Computed values

* WNb2 (P-3m1, No. 164), ε_biax = +0.5% in the (0001) plane: GGA-PBE lowest optical phonon at the zone centre (negative if imaginary) 141.3 cm⁻¹
* TaNbN2 (P3m1, No. 156): GGA-PBE density of states within about 0.2 eV of the Fermi level 0.252 states/eV per atom, mean Fermi velocity 3.248 10⁵ m/s
* Hf2ZrTiO8 (Pmm2, No. 25), ε_biax = -1% in the (001) plane: MACE-MPA-0 (machine-learned potential) volume 20.2 Å³ per atom
* Ga6AlAs7 (R3m, No. 160), +1.5% uniaxial strain parallel to [1-100]: GGA-PBEsol volume 22.9 Å³ per atom
* Na4LiF5 (I4/mmm, No. 139), ε_biax = -1% in the (001) plane: r²SCAN calculated band gap 7.46 eV
* In4P3As (Amm2, No. 38): r²SCAN+rVV10 calculated band gap 0.94 eV
* BiSbSTe2 (R3m, No. 160), ε_biax = +1.2% in the (0001) plane: PBE+D3(BJ) strain normal to the (0001) plane -1.382 %
* HfZr4O10 (R-3m), at 10 GPa: r²SCAN+D3(BJ)-ATM hole mass (harmonic mean over directions) 0.713 m_e
* CsPbBrCl2 (P4/mmm, No. 123): LDA hole mass (harmonic mean over directions) 0.127 m_e
* Ba3Hg3As2P (P-6): r²SCAN density of states within about 0.2 eV of the Fermi level 0.382 states/eV per atom
* ScLuO3 (P3m1, No. 156), -3% uniaxial strain parallel to [1-100]: GGA-PBEsol volume 11.6 Å³ per atom
* PbSiGe2 (P-4m2, No. 115): PET-OMAD-S (machine-learned potential) lowest optical phonon at the zone centre (negative if imaginary) 50.03 cm⁻¹
* NbP (niobium monophosphide) (Fm-3m, No. 225): GGA-PBE formation energy -0.63 eV per atom
* InNb2AsS4 (P-3m1, No. 164): GGA-PBEsol calculated band gap 0.00 eV
* Sb4S3SeTe2, ultrathin sheet, uniaxial strain of -2.4% in the sheet plane, transverse to the shortest primitive vector: GGA-PBEsol energy relative to the unstrained cell 3.135 meV/atom, uniaxial stress, positive in tension -1.484 N/m
* Sn2TiS6 (C2/m, No. 12): rev-vdW-DF2 formation energy -0.77 eV per atom
* TeMoO6 (P4mm): HSE calculated band gap 1.32 eV
* MgHgSe2 (P3m1, No. 156), -1.5% uniaxial strain parallel to [1-100]: GGA-PBEsol lattice constant a 4.252 Å, lattice constant c 6.941 Å, density 5.785 g/cm³, mean distance to the nearest neighbour 2.595 Å, shortest distance from Se to its first shell of neighbours 2.574 Å, longest distance from Se to its first shell of neighbours 2.656 Å
* SnSi3O8 (C2/m, No. 12), sheared by +4.5% between the [100] and [010] axes: HSE06@PBE calculated band gap 4.98 eV
* h-boron nitride, +1.5% uniaxial strain parallel to [1-100]: LDA calculated smallest direct gap 3.393 eV; vs experiment: BN (hexagonal layered, P63/mmc): smallest direct gap = 6.36 eV (film, 300 K, photocurrent excitation spectroscopy)
* LaAgOTe (P3m1, No. 156): LDA formation energy -1.62 eV per atom
* GeSi3 (Imm2), +0.5% biaxial strain in the (010) plane: GFN1-xTB (tight binding) volume 22.7 Å³ per atom
* RhCu2Al3 (Fmm2, No. 42): GGA-PBEsol volume 13.8 Å³ per atom
* Ti2CN (P4/mmm), -0.8% uniaxial strain along [100]: GGA-PBE density of states within about 0.2 eV of the Fermi level 0.319 states/eV per atom, mean Fermi velocity 5.962 10⁵ m/s, energy relative to the unstrained cell 0.937 meV/atom, uniaxial stress, positive in tension -3.835 GPa
* SnSi6C3 (Cm, No. 8), 3 GPa: GGA-PBEsol lattice constant a 12.57 Å, lattice constant b 2.831 Å, lattice constant c 8.997 Å, density 4.015 g/cm³, mean distance to the nearest neighbour 1.918 Å, shortest distance from C to its first shell of neighbours 1.648 Å
* K2MgF2Cl2 (I4/mmm, No. 139): GGA-PBEsol hole mass (harmonic mean over directions) 1.641 m_e
* Ge2Si (I-4m2, No. 119): HSE06@PBE calculated smallest direct gap 1.045 eV
* ZrSiO4 (F-43m): LDA calculated smallest direct gap 5.189 eV
* Ni (nickel) (Fm-3m, No. 225): r²SCAN volume 10.5 Å³ per atom; vs experiment: volume = 10.94 Å³/atom (293 K, diffraction)
* GeSi2O6 (C2), +1.5% biaxial strain in the (100) plane: GGA-PBE lattice constant a 8.738 Å, lattice constant b 5.075 Å, lattice constant c 5.670 Å, density 2.969 g/cm³, mean distance to the nearest neighbour 1.657 Å, shortest distance from O to its first shell of neighbours 1.639 Å
* TiPtTe4 (P2/m, No. 10), 4 GPa: vdW-DF2 density of states within about 0.2 eV of the Fermi level 0.531 states/eV per atom, spin polarisation near the Fermi level 23.63 %, largest spin moment on one atom 0.200 μB
* RuCuCo (P3m1): MACE-MPA-0 (machine-learned potential) elastic constant C44 76.53 GPa, highest zone-centre vibration of the computed cell 225.9 cm⁻¹